Calculated properties

[DFT-r2SCAN] Ba (Im-3m, no. 229), +1.2% uniaxial strain along [111]: mean density of states in a window of roughly ±0.2 eV centred on EF = 1.250 states/eV per atom, avg. Fermi velocity vF = 3.869 10⁵ m/s, ħω_p (directional average) = 2.839 eV, basal-plane Drude plasma energy ħω_p = 2.812 eV, bare c-axis plasma frequency ωp,c = 2.891 eV, ⟨ρλ⟩ (orientational average) = 26.29 10⁻¹⁶ Ω m²
[DFT-r2SCAN] NbGeSb (P4/nmm, no. 129): mean density of states in a window of roughly ±0.2 eV centred on EF = 0.237 states/eV per atom, ħω_p (directional average) = 2.180 eV, basal-plane Drude plasma energy ħω_p = 2.235 eV, bare c-axis plasma frequency ωp,c = 2.066 eV, ⟨ρλ⟩ (orientational average) = 46.62 10⁻¹⁶ Ω m², basal-plane ρλ = 42.37 10⁻¹⁶ Ω m²
[DFT-PBE] B2 CaCd (Pm-3m): mean density of states in a window of roughly ±0.2 eV centred on EF = 0.673 states/eV per atom, avg. Fermi velocity vF = 6.928 10⁵ m/s, modulus of rigidity (Hill average) = 18.80 GPa, VRH-averaged elastic modulus E = 47.18 GPa, C11 = 45.33 GPa, C12 = 25.47 GPa
[DFT-r2SCAN] Ta3Si (Pm-3n), on the lattice of V3Si: mean density of states in a window of roughly ±0.2 eV centred on EF = 0.660 states/eV per atom
[DFT-PBE] SrMgSi (P-6m2), on the lattice of SrAlSi: mean density of states in a window of roughly ±0.2 eV centred on EF = 0.392 states/eV per atom, avg. Fermi velocity vF = 3.128 10⁵ m/s
[r2SCAN+SOC] AuTa3 (Pm-3n, no. 223), on the lattice of Zr3Au: mean density of states in a window of roughly ±0.2 eV centred on EF = 1.304 states/eV per atom
[DFT-PBEsol] Ag (Fm-3m, no. 225): mean density of states in a window of roughly ±0.2 eV centred on EF = 0.263 states/eV per atom, avg. Fermi velocity vF = 14.16 10⁵ m/s, ħω_p (directional average) = 9.208 eV, ⟨ρλ⟩ (orientational average) = 8.337 10⁻¹⁶ Ω m² [experimental value: plasma energy = 8.9 eV (Drude fit to optical data)]
[RPBE] ordered W0.5Mo0.5N (P-6m2, no. 187): mean density of states in a window of roughly ±0.2 eV centred on EF = 0.558 states/eV per atom, avg. Fermi velocity vF = 5.931 10⁵ m/s
[DFT-PBEsol] AuCu3-type Pt3Lu: mean density of states in a window of roughly ±0.2 eV centred on EF = 0.674 states/eV per atom, avg. Fermi velocity vF = 3.944 10⁵ m/s, ħω_p (directional average) = 4.910 eV, ⟨ρλ⟩ (orientational average) = 10.34 10⁻¹⁶ Ω m²
[DFT-r2SCAN] NiLiBC (P4/nmm, no. 129), on the lattice of YNiBC: mean density of states in a window of roughly ±0.2 eV centred on EF = 0.698 states/eV per atom
[DFT-PBE] B2 AlCo (Pm-3m, no. 221): mean density of states in a window of roughly ±0.2 eV centred on EF = 0.430 states/eV per atom
[DFT-PBEsol] α-Sc, at 1.5 GPa: mean density of states in a window of roughly ±0.2 eV centred on EF = 1.892 states/eV per atom, avg. Fermi velocity vF = 2.410 10⁵ m/s, ħω_p (directional average) = 4.043 eV, basal-plane Drude plasma energy ħω_p = 3.290 eV, bare c-axis plasma frequency ωp,c = 5.233 eV, ⟨ρλ⟩ (orientational average) = 8.498 10⁻¹⁶ Ω m²
[DFT-PBE] Al2PtRh (P4/mmm, no. 123): mean density of states in a window of roughly ±0.2 eV centred on EF = 0.411 states/eV per atom, avg. Fermi velocity vF = 6.028 10⁵ m/s, C11 = 199.8 GPa, C12 = 214.2 GPa, C13 = 145.6 GPa, C33 = 303.7 GPa
[DFT-PBE] alpha-Mg: mean density of states in a window of roughly ±0.2 eV centred on EF = 0.382 states/eV per atom, avg. Fermi velocity vF = 9.969 10⁵ m/s, ħω_p (directional average) = 7.750 eV, basal-plane Drude plasma energy ħω_p = 7.537 eV, bare c-axis plasma frequency ωp,c = 8.159 eV, ⟨ρλ⟩ (orientational average) = 9.437 10⁻¹⁶ Ω m²
[DFT-PBEsol] TiCuAg (P3m1, no. 156): mean density of states in a window of roughly ±0.2 eV centred on EF = 0.830 states/eV per atom, avg. Fermi velocity vF = 3.371 10⁵ m/s, modulus of rigidity (Hill average) = 29.78 GPa, VRH-averaged elastic modulus E = 82.84 GPa, C11 = 173.7 GPa, C12 = 98.88 GPa
[DFT-PBE] L12 Cu3Pt, at 4.5 GPa (remark: doubtful): mean density of states in a window of roughly ±0.2 eV centred on EF = 0.445 states/eV per atom, avg. Fermi velocity vF = 5.319 10⁵ m/s
[DFT-r2SCAN] VNb2CN2 (I4mm, no. 107): mean density of states in a window of roughly ±0.2 eV centred on EF = 0.683 states/eV per atom, ħω_p (directional average) = 6.793 eV, basal-plane Drude plasma energy ħω_p = 7.519 eV, bare c-axis plasma frequency ωp,c = 5.034 eV, ⟨ρλ⟩ (orientational average) = 5.761 10⁻¹⁶ Ω m², basal-plane ρλ = 4.833 10⁻¹⁶ Ω m²
[DFT-PBE] alpha-Al, at 6 GPa: mean density of states in a window of roughly ±0.2 eV centred on EF = 0.376 states/eV per atom, avg. Fermi velocity vF = 14.76 10⁵ m/s, ħω_p (directional average) = 12.40 eV, ⟨ρλ⟩ (orientational average) = 5.014 10⁻¹⁶ Ω m² [experimental value: Al (Fm-3m) at ambient pressure: product of resistivity and mean free path = 7.6 10⁻¹⁶ Ω m² (single crystal, by Fuchs' model, residual resistivity against thickness); Al (fcc, Fm-3m) at ambient pressure: plasma energy = 14.75 eV (optical)]
[DFT-PBE] Ti3CN (R3m, no. 160): mean density of states in a window of roughly ±0.2 eV centred on EF = 0.656 states/eV per atom, degree of spin polarisation around EF = -2.11 %, maximum local spin moment = 0.148 Bohr magnetons
[DFT-r2SCAN] alpha-MoB2 (P6/mmm): mean density of states in a window of roughly ±0.2 eV centred on EF = 0.475 states/eV per atom, avg. Fermi velocity vF = 6.714 10⁵ m/s
[WC] face-centered cubic Li: mean density of states in a window of roughly ±0.2 eV centred on EF = 0.495 states/eV per atom, avg. Fermi velocity vF = 7.987 10⁵ m/s
[AM05] Pt7Li (Fm-3m, no. 225): mean density of states in a window of roughly ±0.2 eV centred on EF = 1.063 states/eV per atom
[DFT-PBEsol] face-centered cubic Au, at 3 GPa: mean density of states in a window of roughly ±0.2 eV centred on EF = 0.280 states/eV per atom, avg. Fermi velocity vF = 13.46 10⁵ m/s, modulus of rigidity (Hill average) = 27.63 GPa, VRH-averaged elastic modulus E = 79.13 GPa, C11 = 213.6 GPa, C12 = 183.8 GPa [experimental value: Au (Fm-3m) at ambient pressure: shear modulus = 27 GPa, C11 = 201.6 GPa (single crystal, 0 K), C12 = 157 GPa (single crystal, 298 K, adiabatic); Au (fcc, Fm-3m) at ambient pressure: Young's modulus = 78.5 GPa]
[DFT-PBE] MoB (I41/amd): mean density of states in a window of roughly ±0.2 eV centred on EF = 0.345 states/eV per atom
[DFT-r2SCAN] TiNb2C3 (P-3m1, no. 164): mean density of states in a window of roughly ±0.2 eV centred on EF = 0.314 states/eV per atom
[DFT-PBEsol] WGeC2 (R3m): mean density of states in a window of roughly ±0.2 eV centred on EF = 0.338 states/eV per atom, avg. Fermi velocity vF = 4.183 10⁵ m/s, modulus of rigidity (Hill average) = 91.40 GPa, VRH-averaged elastic modulus E = 238.5 GPa, C11 = 366.9 GPa, C12 = 123.9 GPa
[DFT-PBEsol] NbN (P63mc, no. 186): mean density of states in a window of roughly ±0.2 eV centred on EF = 0.289 states/eV per atom, avg. Fermi velocity vF = 3.287 10⁵ m/s, modulus of rigidity (Hill average) = 49.82 GPa, VRH-averaged elastic modulus E = 139.9 GPa, energy relative to the P63/mmc phase = 437.6 meV per atom, polycrystalline Poisson's ratio ν (Hill average) = 0.404 [experimental value: NbN (hexagonal epsilon, P63/mmc): shear modulus = 201 GPa (ceramic, 300 K, ultrasonic measurements); NbN (hexagonal epsilon-NbN, P63/mmc): Poisson's ratio = 0.272 (ceramic, 300 K, ultrasonic interferometry); NbN (hexagonal): Young's modulus = 480 GPa]
[AM05] AlRu2Nb (Fm-3m, no. 225), at 3 GPa: mean density of states in a window of roughly ±0.2 eV centred on EF = 0.086 states/eV per atom
[DFT-PBE] PdMg (Pm-3m, no. 221), on the lattice of MgAu: mean density of states in a window of roughly ±0.2 eV centred on EF = 0.475 states/eV per atom, avg. Fermi velocity vF = 7.921 10⁵ m/s, ħω_p (directional average) = 7.516 eV, ⟨ρλ⟩ (orientational average) = 8.299 10⁻¹⁶ Ω m²
[DFT-PBE] YSe (Fm-3m, no. 225), on the lattice of YS: mean density of states in a window of roughly ±0.2 eV centred on EF = 0.426 states/eV per atom, avg. Fermi velocity vF = 9.628 10⁵ m/s
[revPBE] TaGeSi (I4mm): mean density of states in a window of roughly ±0.2 eV centred on EF = 0.272 states/eV per atom, avg. Fermi velocity vF = 7.787 10⁵ m/s
[DFT-r2SCAN] VNb3N4 (P-6m2): mean density of states in a window of roughly ±0.2 eV centred on EF = 0.108 states/eV per atom